First-principles data

According to r2SCAN, Mg2Ti3 (space group R-3m) (-2.4% (0001) biaxial strain, out-of-plane dimension fixed) has a total magnetic moment per atom of 0.4 Bohr magnetons per atom.
At the r²SCAN-L level, Cu3Au-type InNi3 (+2% uniaxial strain parallel to [110]) shows a total magnetic moment per atom of 0.2 Bohr magnetons per atom.
According to PBEsol, MgMnCr4Se8 (space group F-43m) has a total magnetic moment per atom of 1.2 Bohr magnetons per atom.
At the PBEsol+SOC level, Mn2AuC (space group C2/m) shows a total magnetic moment per atom of 1.3 Bohr magnetons per atom.
At the PBEsol+SOC level, Ag2NiO2 (space group R-3m) shows a total magnetic moment per atom of 0.1 Bohr magnetons per atom.
According to r2SCAN, GaCd2CuO4 (space group I-42m) has a total magnetic moment per atom of 0.0 Bohr magnetons per atom.
According to optB86b-vdW, CoSr3O6 (space group C2/m) has a total magnetic moment per atom of 0.3 Bohr magnetons per atom.
According to PBEsol+SOC, Ir2Co4AlGa5 (space group I4/mmm) has a total magnetic moment per atom of 0.1 Bohr magnetons per atom.
At the TASK level, PbCoNb (space group F-43m) (fixed NbIrPb cell) shows a total magnetic moment per atom of 0.0 Bohr magnetons per atom.
According to r²SCAN+rVV10, PtCoF6 (space group R-3) (-1.6% isotropic strain within the (10-10) plane) has a total magnetic moment per atom of 0.4 Bohr magnetons per atom.
At the PBEsol level, MoCs2OBr5 (space group I4mm) shows a total magnetic moment per atom of 0.1 Bohr magnetons per atom.
At the r²SCAN+rVV10 level, Mg2Mn3STe4 (space group R3m) (remark: not the ground state) shows a total magnetic moment per atom of 1.5 Bohr magnetons per atom.
According to HSE12s, TiHf2Sb (space group P4/mmm) has a total magnetic moment per atom of 0.5 Bohr magnetons per atom.
At the HSE06 level, L10 PtCo shows a total magnetic moment per atom of 1.3 Bohr magnetons per atom. When PtCo (P4/mmm) is measured, the net moment is 1.2 μB/atom.
At the optB86b-vdW+SOC level, Zn4Mo (space group Im-3m) shows a total magnetic moment per atom of 0.3 Bohr magnetons per atom.
According to r²SCAN+rVV10, FePtNi2B2 (space group Fmm2) has a total magnetic moment per atom of 0.5 Bohr magnetons per atom.
According to PBEsol, FeSr3O (space group Pm-3m) has a total magnetic moment per atom of 0.5 Bohr magnetons per atom.
At the PBEsol+SOC level, rhombohedral BiFeO3 (space group R3c) (-1% uniaxial strain along [0001]) shows a total magnetic moment per atom of 0.0 Bohr magnetons per atom. Experimentally, BiFeO3 (perovskite) has a saturation moment per atom of 0.01 μB (in a saturating field, 5 K, weak ferromagnetism of canted antiferromagnet, epitaxial film, SQUID magnetometry).
According to PBEsol, BaV2F6 (space group P-31m) (remark: not the ground state) has a total magnetic moment per atom of 0.7 Bohr magnetons per atom.
At the PBEsol level, SnCoCl6 (space group R-3) shows a total magnetic moment per atom of 0.4 Bohr magnetons per atom.
At the LDA level, AuTi3N (space group Pm-3m) (+3% (001) biaxial strain, out-of-plane dimension fixed) shows a total magnetic moment per atom of 0.0 Bohr magnetons per atom.
According to r²SCAN+rVV10, W2NbVTe8 (space group Imm2) has a total magnetic moment per atom of 0.2 Bohr magnetons per atom.
At the PBEsol level, Hf3VP4 (space group P3m1) shows a total magnetic moment per atom of 0.0 Bohr magnetons per atom.
At the PBEsol level, CsRb3Co2O4 (space group Amm2) shows a total magnetic moment per atom of 0.6 Bohr magnetons per atom.
According to PBEsol, Mn3HgSeTe3 (space group P3m1) (fixed HgZn3SeTe3 cell) has a total magnetic moment per atom of 1.8 Bohr magnetons per atom.
According to r²SCAN+SOC, Fe4Ni5 (space group I4/mmm) has a total magnetic moment per atom of 1.7 Bohr magnetons per atom.
According to r²SCAN+rVV10, Pt2FeNb (space group P4/mmm) (fixed NbZnPt2 cell) has a total magnetic moment per atom of 0.5 Bohr magnetons per atom.
According to vdW-DF2, AlMn2Mo (space group Fm-3m) has a total magnetic moment per atom of 0.3 Bohr magnetons per atom.
According to r2SCAN, rutile vanadium dioxide (at 10 GPa) has a total magnetic moment per atom of 0.3 Bohr magnetons per atom.
According to PBEsol, GeCu2O4 (space group C2/c) has a total magnetic moment per atom of 0.0 Bohr magnetons per atom.
According to PBEsol, InRhSc4 (space group P4/mmm) has a total magnetic moment per atom of 0.3 Bohr magnetons per atom.
At the SCAN level, SnGeMo2O8 (space group Imm2) (remark: not the ground state) shows a total magnetic moment per atom of 0.3 Bohr magnetons per atom.